Computed values

Task: estimate the GGA-PBEsol result for SnS (tin monosulfide) (space group I4/m) (remark: doubtful).
Answer: direction-averaged optical dielectric constant 9.789 and polarization-averaged long-wavelength refractive index 3.129
As measured, SnS (Pnma) has an electronic permittivity of 14 (single crystal, along c, 300 K, oscillator fit to polarised far-infrared reflectivity). As measured, SnS (orthorhombic) has a refractive index of 3.6 (single crystal, infrared, extrapolated to zero wavelength, excluding lattice and free-carrier parts, infrared reflection).

Q: What does GGA-PBEsol give for Ag1 Au1 Be1 S4 Si1 (space group I$\bar{4}$)?
A: The direction-averaged optical dielectric constant is 7.750, the polarization-averaged long-wavelength refractive index is 2.784 and the Δn (n$_e$ − n$_o$) is -0.092.

Task: estimate the GGA-PBEsol result for Cs2 F6 Fr1 I3 (space group C2/m).
Answer: direction-averaged optical dielectric constant 2.918 and polarization-averaged long-wavelength refractive index 1.708

Task: estimate the GGA-PBEsol result for Ba1 Ga1 Sb1 (space group P3m1) (remark: doubtful).
Answer: direction-averaged optical dielectric constant 25.77 and polarization-averaged long-wavelength refractive index 5.077

Task: estimate the SOGGA11 result for Hf1 La1 Na1 O4 (space group P4/nmm) (lattice parameters set to NaLaTiO$_4$ values).
Answer: direction-averaged optical dielectric constant 3.991, polarization-averaged long-wavelength refractive index 1.998 and Δn (n$_e$ − n$_o$) -0.086

Q: What does GGA-PBEsol give for RbRhTe2 (space group R-3m) (remark: doubtful)?
A: The direction-averaged optical dielectric constant is 16.85 and the polarization-averaged long-wavelength refractive index is 4.104.

Q: What does GGA-PBEsol give for Al1 Cu1 In1 Li1 S3 Te1 (space group P1) (remark: doubtful)?
A: The direction-averaged optical dielectric constant is 7.194 and the polarization-averaged long-wavelength refractive index is 2.682.

Task: estimate the GGA-PBEsol result for Al1 C1 Ga3 O4 (space group Cc).
Answer: direction-averaged optical dielectric constant 3.874 and polarization-averaged long-wavelength refractive index 1.968

Q: What does r2SCAN+D3(BJ)-ATM give for Be2 Se3 Te1 Zn2 (space group Pm)?
A: The direction-averaged optical dielectric constant is 6.347 and the polarization-averaged long-wavelength refractive index is 2.519.

Q: What does GGA-PBEsol give for Rb3NbSeTe3 (space group R3m) (+1.2% biaxial strain in the (0001) plane) (remark: doubtful)?
A: The direction-averaged optical dielectric constant is 5.085 and the polarization-averaged long-wavelength refractive index is 2.255.

Task: estimate the GGA-PBEsol result for Al1 Ba2 Ga3 O8 (space group P1).
Answer: direction-averaged optical dielectric constant 3.387 and polarization-averaged long-wavelength refractive index 1.840

Task: estimate the r2SCAN+D3(BJ) result for Cl6 Na1 Rb1 Te1 (space group P312) (ε = -3.6% along [1$\bar{1}$00], all other strain components zero).
Answer: direction-averaged optical dielectric constant 2.921 and polarization-averaged long-wavelength refractive index 1.709

Task: estimate the GGA-PBEsol result for Cl4 O1 Rb1 V1 (space group C2) (remark: doubtful).
Answer: direction-averaged optical dielectric constant 3.563 and polarization-averaged long-wavelength refractive index 1.887

Task: estimate the GGA-PBEsol result for Au1 S2 Y1 (space group P2/m) (remark: doubtful).
Answer: direction-averaged optical dielectric constant 9.914 and polarization-averaged long-wavelength refractive index 3.149

Q: What does LDA give for CsBrI2 (space group R-3m)?
A: The direction-averaged optical dielectric constant is 4.466 and the polarization-averaged long-wavelength refractive index is 2.113.

Task: estimate the GGA-PBEsol result for Cs1 H2 Rb1 Te2 (space group Pm) (lattice parameters set to CsRbH$_2$Se$_2$ values).
Answer: direction-averaged optical dielectric constant 4.042 and polarization-averaged long-wavelength refractive index 2.010

Q: What does PBEsol+U give for Ag1 Li1 Mo1 O4 (space group I$\bar{4}$)?
A: The direction-averaged optical dielectric constant is 3.507, the polarization-averaged long-wavelength refractive index is 1.873 and the Δn (n$_e$ − n$_o$) is 0.122.

Task: estimate the AM05 result for SeO2 (space group P212121).
Answer: direction-averaged optical dielectric constant 3.980 and polarization-averaged long-wavelength refractive index 1.995
In experiments on SeO2 (P42/mbc), the refractive index is 1.76 (at 589 nm).

Q: What does GGA-PBEsol give for Ba1 Ca2 I8 Sr1 (space group Immm)?
A: The direction-averaged optical dielectric constant is 3.629 and the polarization-averaged long-wavelength refractive index is 1.905.

Q: What does LDA give for NaBiSn2O6 (space group Imm2)?
A: The direction-averaged optical dielectric constant is 5.188 and the polarization-averaged long-wavelength refractive index is 2.278.

Q: What does r2SCAN+D3(BJ) give for Cs4HFBr2 (space group P2/m)?
A: The direction-averaged optical dielectric constant is 2.562 and the polarization-averaged long-wavelength refractive index is 1.601.

Task: estimate the GGA-PBEsol result for As3 Cs2 Mg4 Na2 P1 (space group I4mm) (at 4 gigapascals) (remark: doubtful).
Answer: direction-averaged optical dielectric constant 7.644 and polarization-averaged long-wavelength refractive index 2.765

Task: estimate the r²SCAN result for RbTe (space group Pbam) (remark: doubtful).
Answer: direction-averaged optical dielectric constant 5.259 and polarization-averaged long-wavelength refractive index 2.293

Q: What does r²SCAN give for Be2 Cd1 S3 Se1 Te2 Zn3 (space group P1)?
A: The direction-averaged optical dielectric constant is 6.310 and the polarization-averaged long-wavelength refractive index is 2.512.

Task: estimate the r2SCAN+D3(BJ)-ATM result for Ga4 O8 Si1 (space group C2/m).
Answer: direction-averaged optical dielectric constant 3.469 and polarization-averaged long-wavelength refractive index 1.863

Task: estimate the AK13 result for Ag1 Ga2 K1 S4 (space group I$\bar{4}$2m).
Answer: direction-averaged optical dielectric constant 4.340 and polarization-averaged long-wavelength refractive index 2.083

Q: What does r²SCAN give for Br3 Cl1 Cs1 O1 V1 (space group P1) (remark: doubtful)?
A: The direction-averaged optical dielectric constant is 3.856 and the polarization-averaged long-wavelength refractive index is 1.964.

Task: estimate the AM05 result for NaK2TlBr4 (space group Cmmm).
Answer: direction-averaged optical dielectric constant 3.129 and polarization-averaged long-wavelength refractive index 1.769

Q: What does r²SCAN give for Br2 Ca1 I2 K2 (space group Cm)?
A: The direction-averaged optical dielectric constant is 2.961 and the polarization-averaged long-wavelength refractive index is 1.721.

Q: What does r²SCAN give for Cs4CuBr3 (space group Cmmm)?
A: The direction-averaged optical dielectric constant is 2.837 and the polarization-averaged long-wavelength refractive index is 1.684.

Q: What does GGA-PBEsol give for Cs1 P2 Rb1 Sr2 (space group P4mm) (lattice parameters set to CsRbSr$_2$As$_2$ values) (remark: doubtful)?
A: The direction-averaged optical dielectric constant is 6.014 and the polarization-averaged long-wavelength refractive index is 2.452.

Task: estimate the r²SCAN result for Bi1 Lu1 O6 Ra2 (space group C2/m) (lattice parameters set to Ra$_2$LaBiO$_6$ values) (remark: doubtful).
Answer: direction-averaged optical dielectric constant 4.944 and polarization-averaged long-wavelength refractive index 2.224